DFT results

GGA-PBEsol predicts that Al5Ir2Ta (I4/mmm) (keeping the TaCo2Al5 lattice) has a density of states N(E) averaged over approximately EF ± 0.2 eV of 0.143 states/eV per atom, a polycrystalline shear modulus in the Voigt-Reuss-Hill approximation of 139.8 GPa, a VRH Young's modulus of 353.6 GPa, an elastic modulus C11 of 423.6 GPa, an elastic modulus C12 of 183.6 GPa and an elastic modulus C13 of 175.1 GPa. HSE06 hybrid DFT gives Ag3Au2Ni4 (C2/m) (remark: doubtful) a ΔEf of 0.00 eV/atom. When CuZn (Pm-3m) is measured, the volume is 12.77 Å³/atom (diffraction). PET-OMat-S (machine-learned potential) gives beta-brass (CuZn) (Pm-3m) an average volume per atom of 13.0 Å3/atom. MACE-MPA-0 (machine-learned potential) predicts that CrNi6Rh (Fmmm) has a lowest optical phonon frequency at Γ (imaginary shown as negative) of 109.3 cm-1. r2SCAN meta-GGA gives CdO2S12Si4Sr4Zn (P-4) (+1% [100] uniaxial strain) an energy relative to the unstrained structure of 0.470 meV per atom and an applied uniaxial stress (σ > 0 for tension) of 0.654 GPa. Experiment gives unstrained Cu2ZnGeSe4 (I-42m) a volume of 21.73 Å³/atom (diffraction). vdW-DF2 gives Cu2ZnGeSe4 (Pmn21) (-0.8% biaxial strain in the (100) plane) an average volume per atom of 24.8 Å3/atom. r2SCAN+SOC gives Lu2Pd6Sc3Y (Immm) (+1% [001] uniaxial strain) a density of states N(E) averaged over approximately EF ± 0.4 eV of 0.599 states/eV per atom. PET-OMat-S+D3(BJ) (machine-learned potential) gives Ca3NP2Y (Immm) (+0.75% [001] uniaxial strain) an average volume per atom of 21.8 Å3/atom. SevenNet-l3i5 (machine-learned potential) predicts that fluorite-type NiSi2 (under biaxial strain of +0.75% in the (001) plane) has an energy relative to the unstrained structure of 0.296 meV per atom and a direction-averaged in-plane stress σip (positive for tension) of 0.481 GPa. PET-OMat-S (machine-learned potential) predicts that Hf2CoIr2NiAl2 (P-4m2) has a polycrystalline shear modulus in the Voigt-Reuss-Hill approximation of 51.15 GPa, a VRH Young's modulus of 140.6 GPa, an elastic modulus C11 of 273.8 GPa, an elastic modulus C12 of 116.7 GPa, an elastic modulus C13 of 168.6 GPa and an elastic modulus C33 of 221.6 GPa. BLYP+D3 gives GeMgNa2S4 (I-42m) a direction-averaged hole mass mh (harmonic mean) of 1.135 m₀, a polycrystalline shear modulus in the Voigt-Reuss-Hill approximation of 12.60 GPa, a VRH Young's modulus of 33.43 GPa, an elastic modulus C11 of 44.13 GPa and an elastic modulus C12 of 31.64 GPa. r2SCAN-L gives Mo2NiW (P4/mmm) a density of states N(E) averaged over approximately EF ± 0.2 eV of 0.845 states/eV per atom and a mean carrier speed at the Fermi energy of 4.971 10⁵ m/s. r2SCAN+rVV10 predicts that Ni2Se3 (R-3m) (keeping the Pt2Se3 lattice) has a density of states N(E) averaged over approximately EF ± 0.2 eV of 0.490 states/eV per atom. r2SCAN meta-GGA gives Ir2RhCu21 (P2/m) an average distance from the Rh site to its 12 nearest neighbors of 2.603 Å. HSE06+D3(BJ) predicts that HS2V (R3m) has a B0 of 74 GPa. As measured, unstrained Al4C4Si (P63mc) has a volume of 11.20 Å³/atom (298 K, diffraction). GGA-PBEsol predicts that hexagonal Al4C4Si (+2% [0001] uniaxial strain) has an average volume per atom of 11.4 Å3/atom.